DFT results

1. ordered SnS<sub>1.5</sub>Se<sub>0.5</sub> (space group #12), freestanding sheet, 1L: PBE0 calculated minimum vertical band gap 2.546 eV
2. TiW<sub>7</sub> (space group #10): r2SCAN DOS near E<sub>F</sub> (about ±0.4 eV) 0.460 states/eV per atom
3. GaAlSeS (space group P3m1): HSE06 calculated largest gap near E<sub>F</sub> 1.964 eV, calculated energy gap between occupied and unoccupied states 1.964 eV
4. CsCNO(100) slab (space group #62), film thickness 7.8 Å: PBE (remark: doubtful: it includes the strain energy of another functional's geometry) surface energy 0.1 J m⁻²
5. ZrTa<sub>2</sub>Mo<sub>3</sub>C<sub>6</sub> (space group #10): PBEsol ΔE<sub>f</sub> -0.3 eV atom⁻¹
6. ZrTa2C3 (space group P-3m1), Sc substituting for Zr, 1 in 4: r2SCAN+rVV10 DOS near E<sub>F</sub> (about ±0.4 eV) 0.258 states/eV per atom
7. matlockite-type PbFBr, S replacing Br (S<sub>Br</sub>), substitution level 1/8: PBEsol a-axis lattice constant 4.123 Å, c-axis lattice parameter 7.560 Å, average distance from the impurity site to the 13 nearest atoms 3.344 Å, per-atom volume change ΔV/V<sub>0</sub> -0.825 %
8. BiSbTe<sub>3</sub> (space group #160), freestanding sheet, 1L: HSE06@PBE (remark: doubtful) E<sub>vac</sub> − E<sub>VBM</sub> 5.2 eV
9. In4AlPAs4 (space group Imm2): PET-OMat-S (machine-learned potential) bulk modulus 53 GPa
10. ordered GaP<sub>0.4</sub>As<sub>0.6</sub>(100) slab (space group #44), film thickness 7.9 Å: HSE06@PBE (remark: doubtful: the k-points may have missed a band edge, or a crossing of bands) calculated bandgap 1.8 eV; vs expt.: bulk GaP0.4As0.6 (alloy, F-43m): band gap 1.91 eV (300 K)
11. CrZn2Te3 (space group Imm2): PBE a-axis lattice constant 4.330 Å, b lattice parameter 13.21 Å, c-axis lattice parameter 6.269 Å, mass density 5.239 g/cm^3, mean nearest-neighbor separation 2.678 Å, shortest interatomic distance d<sub>min</sub> 2.674 Å
12. GaAlN2 (space group Pmc21), neutral N vacancy (site 1 of 2), 32-atom cell: PW91 net μ<sub>spin</sub> per cell 0.999 μ_B, largest on-site spin moment 0.121 μ_B
13. GaBNSb(11-20) slab (space group #156), film thickness 3.4 Å: PBE E<sub>vac</sub> − E<sub>VBM</sub> 4.6 eV
14. TiNb2N3 (space group P21/m), Bi substituting for Ti, 1 in 4: r2SCAN substitution energy E<sub>sub</sub> 8.1 eV
15. ordered Si<sub>0.25</sub>Ge<sub>0.75</sub>O<sub>2</sub> (space group #5), B replacing Si (B<sub>Si</sub>), substitution level 1/4: PBEsol net μ<sub>spin</sub> per cell 1 μ_B, largest on-site spin moment 0.205 μ_B
16. 2H-WSSe (space group P63mc), sheet, 2 layers: PBE+D3(BJ) (remark: doubtful) E<sub>vac</sub> − E<sub>VBM</sub> 4.3 eV